Computed values

When SrAg5 in P6/mmm is calculated with r2SCAN+SOC, the mean atomic volume is 21.6 Å³ per atom. As measured, SrAg5 (P6/mmm) has a volume of 21.47 Å³/atom (diffraction).
We ran MACE-MPA-0 (machine-learned potential) on PbB2GeO6 in R-3 (remark: without LO-TO splitting) and found that its top zone-centre optical mode is 1163 1/cm.
We ran PBEsol on beta-cristobalite-type GeO2 in I-42d (+2% biaxial strain in the (001) plane) and found that its min. optical phonon freq. at Γ (imag. as negative) is 144.9 1/cm, its lattice thermal conductivity (κxx + κyy + κzz)/3 at 300 K is 9.546 W m⁻¹ K⁻¹, its lattice thermal conductivity perpendicular to the c axis at 300 K is 11.04 W m⁻¹ K⁻¹, its c-axis component of the lattice thermal conductivity tensor at 300 K is 6.566 W m⁻¹ K⁻¹ and its κl,avg (300 K, no isotope scattering) is 9.667 W m⁻¹ K⁻¹. As measured, GeO2 (P42/mnm) has a thermal conductivity of 52.9 W/(m K) (film, 1100 nm, along c, 300 K, time-domain thermoreflectance).
When BaZn2PtAu in I4mm is calculated with HSE06, the mean atomic volume is 22.4 Å³ per atom.